First-principles data

formula	space group	case	measured	method	remark	highest Γ-point phonon frequency [cm⁻¹]
scrutinyite-type SnO2	-	-	SnO2 (rutile (cassiterite), P42/mnm): highest zone-centre phonon 773 cm⁻¹ (Raman)	DFT (PBEsol)	without LO-TO splitting	713
rock-salt CsCl	Fm-3m	-	CsCl (Pm-3m): highest zone-centre phonon 101 cm⁻¹ (film, far-infrared transmission)	PBE+SOC	without LO-TO splitting	92
Pb3HgO4	P4/mmm	-	-	r2SCAN+rVV10	without LO-TO splitting	390
CdZnSeTe	#156	-	-	Stillinger-Weber (force field)	without LO-TO splitting	297
K3BaSe2I	P4/mmm	on the lattice of K3BaSe2Br	-	DFT (PBEsol)	without LO-TO splitting	172
SnSrTi2O6	#38	-	-	MACE-MPA-0 (machine-learned potential)	without LO-TO splitting	788
AgCu3O2	#166	-	-	PBE+U+D3(BJ)	without LO-TO splitting	602
LiAg2Ge	Fm-3m	on the lattice of LiAg2In	-	DFT (PBE)	without LO-TO splitting	256
wurtzite CdSe	P63mc	-	-	r2SCAN meta-GGA	without LO-TO splitting	185
ZrGeSiN4	Pm	-	-	PET-OMAD-S+D3(BJ) (machine-learned potential)	without LO-TO splitting	1001
In4TeSeS2	-	sheet	-	r2SCAN+D4	without LO-TO splitting	292
SnGe3Si2N8	Pm	-	-	SevenNet-0 (machine-learned potential)	without LO-TO splitting	955